DFT results

zirconium molybdate (ZrMo2O8) [C2/c, no. 15], [001] axis strained uniaxially by -2.25%; HSE; theoretical minimum direct band gap 4.505 eV
ordered Ga0.4Al0.6P0.8As0.2 [Imm2, no. 44], +2.4% (010) biaxial strain; DFT-LDA; theoretical minimum direct band gap 1.230 eV
ordered Ga0.75Al0.25P [P-4m2, no. 115]; DD-r2SCANH; theoretical minimum direct band gap 2.361 eV
Sc3Cd3Sb3SeS2 [Cm, no. 8], in the unit cell of Cd3Sc3As3SeS2; HSE; theoretical minimum direct band gap 0.908 eV
Ba6S5Te [C2/m, no. 12]; HSE; theoretical minimum direct band gap 2.964 eV
Cd3Zn4Se7 [R3m], +2% biaxial strain in the (0001) plane; GW (G0W0@r2SCAN); theoretical minimum direct band gap 1.646 eV
α-nitrogen [Pa-3, no. 205], P = 1.5 GPa; PBEsol+D3(BJ); theoretical minimum direct band gap 6.925 eV; vs expt.: N2 (Pa-3): optical gap = 8.5 eV (film, 6 K, VUV absorption)
InLiNa2Br2Cl4 [P1, no. 1]; r²SCAN; theoretical minimum direct band gap 3.958 eV
CdMg2CaO4 [Cmmm, no. 65]; r²SCAN; theoretical minimum direct band gap 3.615 eV
Al3NP2 [P3m1, no. 156], -1% (0001) biaxial strain; r²SCAN; theoretical minimum direct band gap 0.515 eV
ordered Cd0.75Hg0.25S0.5Se0.5 [R3m, no. 160], +1.12% shear, axes [0001] and [11-20]; HSE; theoretical minimum direct band gap 0.979 eV; strain energy per atom 0.160 meV per atom; τ_shear 0.168 GPa
AcSCl [F-43m, no. 216], +1% (111) biaxial strain; HSE12; theoretical minimum direct band gap 5.140 eV; strain energy per atom 1.244 meV per atom; mean in-plane stress σ_∥ (positive = tensile) 0.735 GPa
YLiS2 [I41/amd, no. 141], +1.6% (001) biaxial strain; GGA-PBEsol; theoretical minimum direct band gap 1.799 eV
Sn3ZnO4 [Pmm2, no. 25]; CAM-B3LYP; theoretical minimum direct band gap 4.931 eV
BiTaNa2O6 [R3, no. 146], -1.6% (0001) biaxial strain; DD-r2SCANH; theoretical minimum direct band gap 3.800 eV
PbSrNa2I6 [R3, no. 146]; DSH; theoretical minimum direct band gap 5.186 eV